rhombohedral Ag(0001) surface (No. 166), film 14.6 angstroms in thickness by DFT (PBE) -> mean nearest-neighbor separation 2.913 Å, film thickness (nucleus to nucleus) 11.97 Å, shortest interatomic distance 2.913 Å
orthorhombic TiGeSi (No. 22), neutral missing Ti atom (VTi) (next to 6 Ge and 4 Si), 36 atoms per supercell by AM05 -> DOS within ~0.4 eV of E<sub>F</sub> 0.429 states/eV per atom
CdCl2-type NiCl<sub>2</sub>, 2D form, 3-layer by rev-vdW-DF2 -> E<sub>vac</sub> − E<sub>CBM</sub> 5.8 eV
ReSb4 (P-1) by optB88-vdW -> DOS within ~0.2 eV of E<sub>F</sub> 0.332 states/eV per atom
hexagonal Li<sub>2</sub>AuP(0001) surface (No. 194), film 11.7 angstroms in thickness by r²SCAN+SOC -> DOS within ~0.2 eV of E<sub>F</sub> 0.081 states/eV per atom
monoclinic SnPtS<sub>4</sub> (No. 10), 2D form, 2-layer by PBE0@PBE -> E<sub>vac</sub> − E<sub>CBM</sub> 4.3 eV
monoclinic Ta<sub>3</sub>ZrNb<sub>2</sub>N<sub>3</sub> (No. 8) by MACE-MPA-0 (machine-learned potential) -> G<sub>VRH</sub> 95.12 GPa, polycrystalline Young's modulus (Hill) 254.5 GPa, maximum phonon frequency at Γ (simulation cell) 557.6 cm-1, alloy formation enthalpy from the P31m parent compounds TaNbN and TaZrN -8.675 meV per atom, Voigt-Reuss-Hill Poisson ratio ν<sub>VRH</sub> 0.338, longitudinal wave velocity of the polycrystalline aggregate 5.847 km/s
Al2NP (P3m1), (11-20) surface, 3.5 Å film by DFT-LDA -> E<sub>vac</sub> − E<sub>VBM</sub> 5.9 eV
trigonal GaBP<sub>2</sub>(11-20) surface (No. 156), film 3.5 angstroms in thickness by DFT (PBEsol) -> surface energy 0.6 J m⁻²
CdCl2 (R-3m), sheet, 2 layers by DFT-LDA -> E<sub>vac</sub> − E<sub>CBM</sub> 4.0 eV
rhombohedral Sb (R-3m) by DFT-LDA (remark: doubtful) -> DOS within ~0.2 eV of E<sub>F</sub> 0.060 states/eV per atom
monoclinic ordered In<sub>0.5</sub>Al<sub>0.5</sub>N (No. 8) by PBE0@PBE -> theoretical largest gap near E<sub>F</sub> 2.917 eV, theoretical electronic gap between occupied and empty levels 2.917 eV [expt.: In0.5Al0.5N (alloy, wurtzite, P63mc): optical gap = 2.56 eV (film, sputtered on sapphire, degenerate n-type 10^20-10^21 cm-3, Burstein-Moss shifted)]
tetragonal HfZrSi<sub>2</sub>SeS (No. 99) by DFT (PBE) -> length of lattice vector a 3.541 Å, c 8.604 Å, density 6.724 g/cm³, mean nearest-neighbor separation 2.639 Å, average distance between S and its 5 nearest neighbours 2.801 Å, average distance between Se and its 5 nearest neighbours 2.827 Å
Ag<sub>2</sub>O, thin film exposing the (111) face, with a thickness of about 8 Å by HSE06@PBE -> E<sub>vac</sub> − E<sub>VBM</sub> 6.0 eV
rhombohedral GaS (No. 166), 2D form, 3-layer by r²SCAN+D3(BJ) -> E<sub>vac</sub> − E<sub>CBM</sub> 3.8 eV
inverse perovskite Sc<sub>3</sub>AlC, neutral Al on the C site (AlC), 40-atom supercell, elemental reference states by SevenNet-0 (machine-learned potential) -> formation enthalpy 4.6 eV
tetragonal PbSn<sub>4</sub> (No. 119) by DFT (PBEsol) -> volume 36 Å3/atom
monoclinic Hf<sub>2</sub>Zr<sub>3</sub>AlN<sub>6</sub> (No. 5) by AM05 -> DOS within ~0.4 eV of E<sub>F</sub> 0.228 states/eV per atom
SnGe2SiO8 (C2/m), neutral O vacancy (next to 2 Ge and 1 Sn), 36-atom cell, from the pure elements by r2SCAN meta-GGA -> formation enthalpy 4.5 eV
TiSi2-type TiGe<sub>2</sub>(001) surface, film 8.7 angstroms in thickness by DFT (PBE) -> surface energy 1.5 J m⁻²
hexagonal AuAg (No. 187) by AM05 -> average v<sub>F</sub> 12.46 10⁵ m/s
hexagonal Ta<sub>2</sub>ZrN<sub>3</sub> (No. 189) by PET-OMAD-S (machine-learned potential) -> volume 12 Å3/atom
hexagonal La<sub>2</sub>O<sub>3</sub> by DFT (PBEsol) -> volume 16 Å3/atom [expt.: La2O3 (Ia-3): volume = 18.62 Å³/atom (diffraction)]
trigonal ordered ZnSe<sub>0.5</sub>Te<sub>0.5</sub>(11-20) surface (No. 156), film 6.2 angstroms in thickness by HSE06 hybrid DFT -> theoretical band gap 3.0 eV [expt.: bulk ZnSe0.5Te0.5 (alloy, F-43m): band gap = 2.3 eV]